Computed values

According to PET-OMat-S+D3(BJ) (machine-learned potential), Ga1 In1 S1 Se1 (#160) (remark: without LO-TO splitting) has a highest-frequency Γ mode without LO–TO splitting of 289 1/cm.

According to DFT (PBEsol), TlSbTeO6 (P312) (-2% biaxial strain in the (0001) plane) (remark: without LO-TO splitting) has a highest-frequency Γ mode without LO–TO splitting of 668 1/cm.

According to DFT (PBEsol), Ba1 Si1 Sr1 (#216) (remark: without LO-TO splitting) has a highest-frequency Γ mode without LO–TO splitting of 168 1/cm.

According to SevenNet-0 (machine-learned potential), Nb11Ni (Immm) (remark: without LO-TO splitting) has a highest-frequency Γ mode without LO–TO splitting of 167 1/cm.

At the r2SCAN meta-GGA level, Ca2 K1 Rb1 Sb2 (#99) (remark: without LO-TO splitting) shows a highest-frequency Γ mode without LO–TO splitting of 201 1/cm.

At the HSE06 hybrid DFT level, Ag1 Al1 Ge1 S4 (#82) (remark: without LO-TO splitting) shows a highest-frequency Γ mode without LO–TO splitting of 432 1/cm.

At the r2SCAN+D3(BJ) level, Cu1 O2 S1 Si1 (#26) (at a pressure of 2 GPa) (remark: without LO-TO splitting) shows a highest-frequency Γ mode without LO–TO splitting of 971 1/cm.

According to r2SCAN meta-GGA, C1 Mg1 Ni1 Rh2 (#123) (under biaxial strain of -2.4% in the (110) plane) (remark: without LO-TO splitting) has a highest-frequency Γ mode without LO–TO splitting of 638 1/cm.

At the r2SCAN meta-GGA level, Ag1 Lu1 Mg2 (#216) (remark: without LO-TO splitting) shows a highest-frequency Γ mode without LO–TO splitting of 257 1/cm.

At the r2SCAN meta-GGA level, wurtzite-stannite CZSiS (under biaxial strain of +1.5% in the (001) plane, other dimensions fixed) (remark: without LO-TO splitting) shows a highest-frequency Γ mode without LO–TO splitting of 499 1/cm.

According to DFT (PBEsol), Ag5 Ba2 La1 S1 Se5 (#8) (under biaxial strain of +1% in the (010) plane) (remark: without LO-TO splitting) has a highest-frequency Γ mode without LO–TO splitting of 225 1/cm.

According to DFT (PBEsol), α-gallium sesquioxide (under biaxial strain of -2.4% in the (10-10) plane) (remark: without LO-TO splitting) has a highest-frequency Γ mode without LO–TO splitting of 710 1/cm. Measurements on Ga2O3 (corundum, R-3c) find a highest zone-centre phonon of 686.7 cm⁻¹ (film, Raman scattering).

According to r2SCAN meta-GGA, Ba4BiAsO8 (Cmmm) (-1.5% uniaxial strain along [100]) (remark: without LO-TO splitting) has a highest-frequency Γ mode without LO–TO splitting of 681 1/cm.

According to r2SCAN meta-GGA, Ag1 Au1 Zn2 Zr2 (#187) (remark: without LO-TO splitting) has a highest-frequency Γ mode without LO–TO splitting of 225 1/cm.

According to r2SCAN meta-GGA, beta-lutetium disilicate (under biaxial strain of +1.5% in the (100) plane) (remark: without LO-TO splitting) has a highest-frequency Γ mode without LO–TO splitting of 1109 1/cm.

At the Tersoff (force field) level, GeSi3 (P2/m) (-0.5% biaxial strain in the (010) plane) (remark: without LO-TO splitting) shows a highest-frequency Γ mode without LO–TO splitting of 535 1/cm. Measurements on Si0.75Ge0.25 (diamond-type random alloy, Fd-3m) find a highest zone-centre phonon of 502 cm⁻¹ (film, 300 K, Raman scattering).